DFT results

- Cs2SeCl4Br2 in No. 139: r2SCAN static dielectric constant 6.9
- dilead trioxide in No. 14: r2SCAN static dielectric constant 26.0 [experimental value: static permittivity = 15 (powder, 300 K, dielectric measurement)]
- Cd2HfO4 in No. 12: PBEsol static dielectric constant 21.8
- PbBiVO5 in No. 2, -1% uniaxial strain along [001]: PBEsol static dielectric constant 23.6
- KNaLiAlH6 in No. 216: PBEsol static dielectric constant 11.6
- PoAlGaO4 in No. 119: r2SCAN static dielectric constant 8.5
- SrSiO3 in Pm-3m, at 5 GPa: SG4 static dielectric constant 17.0 [experimental value: SrSiO3 (C2/c) at ambient pressure: static permittivity = 7 (approximate value)]
- Zn6S2TeSe3 in No. 1, +0.75% uniaxial strain along [001]: PBEsol (remark: doubtful) static dielectric constant 10.4
- La2YTl3Se6 in No. 12: r2SCAN static dielectric constant 21.6
- Cs2ZrCl4Br2 in No. 12: r2SCAN static dielectric constant 7.4
- cesium hexafluoroaurate(V) in No. 148: r2SCAN static dielectric constant 4.4
- IrAlS in No. 31: PBEsol (remark: doubtful) static dielectric constant 25.9
- KAgF6 in R-3m, at 1.5 GPa: PBEsol static dielectric constant 5.4
- Mg3Zn3S5Se in No. 156: PBEsol static dielectric constant 8.1
- Na2LiInBr2Cl4 in P1: r2SCAN static dielectric constant 6.5
- zinc orthogermanate in No. 74, on the lattice of Zn2SiO4: PBEsol static dielectric constant 11.4 [experimental value: unstrained Zn2GeO4 (R-3): static permittivity = 7.02 (polycrystal, infrared dispersion analysis)]